[r²SCAN] Sr2EuAl [P4mm]: average volume per atom = 40 Å3/atom
[r²SCAN] NiIr2 [P-3m1]: average volume per atom = 13 Å3/atom
[r²SCAN] LuScTiCo3 [C2/m] (remark: doubtful): average volume per atom = 15 Å3/atom
[vdW-DF2] CsKMg2P2 [P4mm]: average volume per atom = 29 Å3/atom
[r²SCAN] Rb2PdS2 [Immm]: average volume per atom = 26 Å3/atom
[PET-OMat-S (machine-learned potential)] NaBiSe2 [R-3m]: average volume per atom = 28 Å3/atom
[r2SCAN+rVV10] Pb3Cl3IBr2 [R3]: average volume per atom = 34 Å3/atom
[PET-OMat-S (machine-learned potential)] ErLuV2O8 [I-4]: average volume per atom = 12 Å3/atom
[PET-MAD-S 1.6 (machine-learned potential)] AgAuCuVTe4 [P222]: average volume per atom = 30 Å3/atom
[r2SCAN0] spinel MgAl2Se4: average volume per atom = 22 Å3/atom
[r²SCAN] PbTiO3 [P21/m]: average volume per atom = 15 Å3/atom [expt.: PbTiO3 (P4mm): volume 12.63 Å³/atom (diffraction)]
[r2SCAN+rVV10] SnPbGe2Te6 [P312], +1% biaxial strain in the (0001) plane: average volume per atom = 34 Å3/atom
[PET-OMat-S (machine-learned potential)] YSi2 [P6/mmm]: average volume per atom = 19 Å3/atom [expt.: volume 17.71 Å³/atom (diffraction)]
[HSE06] ZrCoSi [P4/nmm]: average volume per atom = 15 Å3/atom
[HSE12] MgAgSe2O6 [C2/m]: average volume per atom = 15 Å3/atom
[PET-MAD-S 1.6 (machine-learned potential)] InAlAsP [P2221]: average volume per atom = 24 Å3/atom
[PBEsol] Sc4AlGa3 [Cm]: average volume per atom = 19 Å3/atom
[PBEsol] Ga5P4Sb [I-4m2]: average volume per atom = 22 Å3/atom
[r²SCAN] Ir2PtZn4 [Cmmm]: average volume per atom = 15 Å3/atom
[SOGGA] PdIn [Pm-3m], +2.25% uniaxial strain along [111]: average volume per atom = 17 Å3/atom
[r2SCAN+SOC] CaZnSn [C2/m]: average volume per atom = 24 Å3/atom [expt.: CaZnSn (P63mc): volume 23.86 Å³/atom (diffraction)]
[MACE-MPA-0 (machine-learned potential)] Cs2CdS2 [Ibam], +1.6% biaxial strain in the (010) plane: average volume per atom = 37 Å3/atom
[HISS] MoC [Cmcm]: average volume per atom = 11 Å3/atom
[SevenNet-l3i5 (machine-learned potential)] Ti2Pd2GeSi [R3m]: average volume per atom = 17 Å3/atom